Task: estimate the LDA result for B4Al2N5P (P3m1).
Answer: heat of formation -1.00 eV/atom

Task: estimate the BLYP+D3 result for Zn5C2Te (P-62m) (-2% biaxial strain in the (0001) plane).
Answer: volume 16.3 Å³/atom

Task: estimate the HSE06@PBE result for ordered W0.5Mo0.5O3 (Pmn21) (+2% biaxial strain in the (010) plane, other dimensions held).
Answer: computed smallest valence-to-conduction band gap at the same k-point 4.200 eV

Q: What does PBEsol give for Fe6CoNi (Amm2) (+0.5% biaxial strain in the (001) plane)?
A: The density of states within about 0.2 eV of the Fermi energy is 1.004 states/eV per atom, the DOS spin polarization near EF is -36.15 %, the largest atomic spin magnetic moment is 2.507 Bohr magnetons, the E_strain is 0.489 meV atom⁻¹ and the average in-plane stress (tensile positive) is 1.765 GPa.

Task: estimate the PW91 result for ordered GaP0.25As0.75 (Cm).
Answer: heat of formation -0.38 eV/atom

Task: estimate the PET-OMat-S (machine-learned potential) result for MnPtNi6 (Fm-3m).
Answer: volume 11.7 Å³/atom

Q: What does PBE give for SnWO5 (Pmn21) (+0.8% uniaxial strain along [001])?
A: The conduction-band effective mass is 0.72 m0.

Q: What does SevenNet-l3i5+D3(BJ) (machine-learned potential) give for InGaSSe (Pm) (+0.75% uniaxial strain along [100])?
A: The volume is 25.8 Å³/atom.

Q: What does r²SCAN give for Zr2Fe3Ge (P63/mmc) (-3.6% biaxial strain in the (0001) plane, other dimensions held)?
A: The computed Eg is 0.00 eV.

Q: What does PBE give for Ga2AlP3 (P3m1)?
A: The conduction-band effective mass is 0.40 m0.

Q: What does PW91 give for B2 RuAl (Pm-3m)?
A: The computed Eg is 0.00 eV.
When it is measured, the band gap is 0 eV (metallic, no gap).

Q: What does PBE give for Fe2PtCo (Pmmm)?
A: The net spin moment is 1.82 Bohr magnetons per atom.

Q: What does SevenNet-0 (machine-learned potential) give for cadmium tetraphosphide (P21/c) (+1.5% uniaxial strain along [001])?
A: The volume is 21.0 Å³/atom.
Experimentally, unstrained CdP4 (P21/c) has a volume of 20.67 Å³/atom (diffraction).

Task: estimate the PBE0@PBE result for WSSe (P-6m2).
Answer: computed Eg 1.95 eV
When WSSe (P3m1) is measured, the optical gap is 1.89 eV (film, 1 layer, 4 K, reflectance contrast and photoluminescence).

Task: estimate the PBEsol result for TaNbO5 (I4mm).
Answer: volume 18.7 Å³/atom

Q: What does rVV10 give for Ga6N5As (R32)?
A: The lowest optical-branch frequency at the BZ center (negative for an imaginary mode) is -120.2 cm-1.

Q: What does LDA give for HfZrSi2O8 (I-4m2) (+3% biaxial strain in the (001) plane)?
A: The E_strain is 22.97 meV atom⁻¹ and the average in-plane stress (tensile positive) is 10.84 GPa.

Task: estimate the PET-OMat-S (machine-learned potential) result for ordered Hf0.5Zr0.5O2 (P-4m2) (+2.4% biaxial strain in the (001) plane, other dimensions held).
Answer: E_strain 22.33 meV atom⁻¹ and average in-plane stress (tensile positive) 12.33 GPa

Task: estimate the PBE result for Mg3MnZn2O6 (P3m1) (P3m1 order with 12% unlike pairs).
Answer: computed Eg 0.00 eV

Q: What does LDA give for ordered Sc0.75Ga0.25N (P4/mmm)?
A: The volume is 10.5 Å³/atom.

Q: What does PBEsol give for Fe2P-type barium dichloride?
A: The length of lattice vector a is 7.978 Å, the c is 4.582 Å, the ρ is 4.107 g/cc, the mean nearest-neighbour distance is 3.108 Å, the shortest bond length from Ba to its first coordination sphere is 3.014 Å and the longest Ba bond length in the first coordination shell is 3.326 Å.
As measured, it has a = 8.113, c = 4.675 Å (hexagonal). As measured, BaCl2 (Pnma) has a density of 3.89 g/cm³ (298 K).

Q: What does PET-OMat-S (machine-learned potential) give for Fe2Pt3Pd3 (P-4m2)?
A: The incompressibility is 172 GPa.

Task: estimate the PBEsol result for Ta2O5 (Cm).
Answer: hole eff. mass (directional harmonic avg.) 2.103 m0

Q: What does LDA+SOC give for a 2D form of lutetium tritelluride?
A: The work function φ is 4.96 eV.

Task: estimate the PET-MAD-S 1.6 (machine-learned potential) result for W2Mo5N7 (P-6m2).
Answer: volume 10.1 Å³/atom

Task: estimate the vdW-DF2 result for ordered GaP0.6As0.4 (R3m) (-1.5% biaxial strain in the (0001) plane).
Answer: E_strain 4.786 meV atom⁻¹ and average in-plane stress (tensile positive) -2.125 GPa

Q: What does TPSS give for La4Hf3O12 (R-3)?
A: The hole eff. mass (directional harmonic avg.) is 1.173 m0.

Task: estimate the SevenNet-0 (machine-learned potential) result for YGa4N5 (R-3m).
Answer: lowest optical-branch frequency at the BZ center (negative for an imaginary mode) -129.1 cm-1

Q: What does PBE+D3(BJ) give for titanium disulphide (P-3m1)?
A: The lowest optical-branch frequency at the BZ center (negative for an imaginary mode) is 165.3 cm-1.

Q: What does HSE06 give for LuPb2AsO6 (P4/mmm)?
A: The computed smallest valence-to-conduction band gap at the same k-point is 1.218 eV.

Task: estimate the PBEsol result for CdZnSn2O6 (R3).
Answer: length of lattice vector a 5.415 Å, c 14.42 Å, ρ 6.956 g/cc, mean nearest-neighbour distance 2.065 Å, shortest bond length from Sn to its first coordination sphere 2.044 Å and longest Sn bond length in the first coordination shell 2.139 Å

Task: estimate the PBEsol result for SnHfSi2O8 (P3m1) (on the lattice of SnGeSi2O8).
Answer: mean nearest-neighbour distance 1.686 Å and average distance from the Hf site to its 4 nearest neighbors 1.841 Å